At the DFT (r2SCAN) level, rhombohedral CaBiSeS in R3m shows a density of states within about 0.2 eV of the Fermi level of 0.578 states/eV per atom and a mean Fermi velocity of 3.957 10⁵ m/s.
At the BEEF-vdW level, L12 CrPt3 in Pm-3m ((110)-plane biaxial strain: +3%, cell clamped out of plane) shows a density of states within about 0.2 eV of the Fermi level of 1.337 states/eV per atom, a mean Fermi velocity of 2.993 10⁵ m/s, a spin polarisation near the Fermi level of 54.33 % and a largest spin moment on one atom of 2.909 μB. Experiment gives unstrained CrPt3 (Pm-3m) an ordered moment of 2.88 μB (for Cr, polarized neutron diffraction).
According to mBJ, orthorhombic CrSi2 (chromium disilicide) in Fddd has a median energy of the optical transitions of 2.477 eV.
At the DFT (r2SCAN) level, trigonal Ni2SnCuIn2 in P3m1 (remark: doubtful: it includes the strain energy of another functional's geometry) shows a formation energy of 0.07 eV/atom.
According to rev-vdW-DF2, Pd2GeS6 in C2/m has a formation energy of -0.35 eV/atom.
At the DFT-LDA level, rhombohedral CaFeSb2O6 in R3 shows a net magnetic moment of 0.40 μB/atom.
At the DFT (PBEsol) level, V3B2 in P4/mbm (+0.8% biaxial strain in the (001) plane) shows a volume of 9.8 Å³/atom. Experiment gives unstrained V3B2 (P4/mbm) a volume of 10.02 Å³/atom (diffraction).
At the PBEsol+SOC level, tetragonal NpCuAsO in P4/nmm shows a net magnetic moment of 0.68 μB/atom.
At the MACE-MPA-0 (machine-learned potential) level, tetragonal Au4Pd4Ge in I4/mmm shows a lowest optical phonon at the zone centre (negative if imaginary) of 61.64 cm⁻¹.
According to DFT (PBEsol), cubic TiMn4Mo in F-43m has a lowest optical phonon at the zone centre (negative if imaginary) of 142.1 cm⁻¹.
According to DFT (PBEsol), orthorhombic Fe3PtPd2Ni2 in Amm2 has a net magnetic moment of 1.35 μB/atom.
According to DFT (r2SCAN), Sc2Se3 in Pnma has a calculated band gap of 0.47 eV. When Sc2Se3 (Fddd) is measured, the band gap is 2.13 eV.
According to DFT (r2SCAN), orthorhombic CaLa3Se4 in Cmmm has a bulk modulus of 67 GPa.
According to hybrid DFT (HSE06), hexagonal ZrCu2Sn in P63/mmc has a density of states within about 0.2 eV of the Fermi level of 0.134 states/eV per atom.
At the mTASK level, Pb5S2SeTe2 in I4mm shows a mean electron effective mass of 0.91 m_e.
According to MS0, Rb2LiCrI6 in P-3m1 (remark: doubtful: it includes the strain energy of another functional's geometry) has a formation energy of -1.25 eV/atom.